Task: estimate the PBE0 result for C2 Si1 Ti1 [P6₃mc] (on the lattice of HfSiC2).
Answer: calculated bandgap energy 2.7 eV

Task: estimate the PBE result for B27 titanium monosilicide (+1.5% biaxial strain in the (010) plane).
Answer: calculated bandgap energy 0.0 eV
As measured, unstrained TiSi (Pnma) has a band gap of 0 eV (metallic, no gap).

Q: What does RPBE give for O6 Pb2 Sn1 Ti1 [Pmm2]?
A: The calculated bandgap energy is 2.3 eV.

Q: What does PBEsol give for AuZn [P63/mmc] (on the lattice of AuSn)?
A: The calculated bandgap energy is 0.0 eV.
When unstrained AuZn (CsCl type, Pm-3m) is measured, the band gap is 0 eV (a metal, no gap).

Q: What does GW (G0W0@PBE) give for PZT 50/50 [P4mm]?
A: The calculated bandgap energy is 3.0 eV.

Task: estimate the LDA result for NbP [I41md] (-1% uniaxial strain along [001]).
Answer: calculated bandgap energy 0.0 eV
When unstrained NbP (non-centrosymmetric tetragonal, I41md) is measured, the band gap is 0 eV (metallic, no gap).

Task: estimate the PBEsol result for C1 Hf2 N2 Ti1 [I4/mmm].
Answer: calculated bandgap energy 0.0 eV

Q: What does PBE+D3(BJ) give for Mo1 Te8 W3 [Pm] (+2% biaxial strain in the (001) plane)?
A: The calculated bandgap energy is 0.0 eV.

Q: What does PBEsol give for Al1 C2 In1 Sn4 [P6̄m2]?
A: The calculated bandgap energy is 0.0 eV.

Q: What does LDA give for a sheet of Pb2SSe?
A: The calculated bandgap energy is 1.2 eV.

Q: What does WC give for FeB [Pnma] (-4.5% uniaxial strain along [100])?
A: The calculated bandgap energy is 0.0 eV.
Measurements on unstrained FeB (Pnma) find a band gap of 0 eV (a metal, no gap).

Task: estimate the GW (G0W0@PBE) result for As1 Ga2 P1 [P3m1].
Answer: calculated bandgap energy 1.4 eV
Experimentally, As1 Ga2 P1 (alloy, F-43m) has a band gap of 2.0 eV (300 K).